| Formula | Space group | System | Functional | Remark | Result | measured |
|---|---|---|---|---|---|---|
| NaCaCoH6 | F-43m | - | PBEsol | - | lowest ω_opt(Γ) (< 0 if imaginary) 191.1 cm-1; average ε_∞ 4.204; zero-frequency electronic refractive index (directional average) 2.050; signed birefringence (n_ε − n_ω) 0.000 | - |
| rhenium diboride | R-3m | ε_biax = +1.6% in the (10-10) plane | HSE06 | - | lowest ω_opt(Γ) (< 0 if imaginary) 67.64 cm-1 | - |
| SrAg2Te2 | P-3m1 | - | HSE12s | - | calculated bandgap 1.80 eV | - |
| K2ScRuO6 | Amm2 | - | PBEsol | doubtful: the run may have ended in a false, metastable or unconverged electronic or spin state | density of states within about 0.2 eV of the Fermi energy 0.479 states/eV per atom; near-E_F spin polarization 19.07 %; largest atomic spin magnetic moment 0.283 Bohr magnetons | - |
| dysprosium aluminate | R-3c | - | PBEsol+SOC | - | largest atomic spin magnetic moment 4.754 Bohr magnetons; magnitude of the largest atomic orbital magnetic moment 2.824 Bohr magnetons | DyAlO3 (orthorhombic perovskite, Pnma): ordered moment = 9.2 μB (for Dy) |
| RbCdYBr5Cl | P1 | uniaxial strain ε = +1% along [001] | PBEsol | without LO-TO splitting | top zone-centre optical mode 248 cm-1 | - |
| LaAlSi2 | P-3m1 | - | optPBE-vdW | - | volume 22.0 Å^3/atom | volume = 21.80 Å³/atom (diffraction) |
| CdY3N | Pmmm | - | PBEsol | without LO-TO splitting | top zone-centre optical mode 420 cm-1 | - |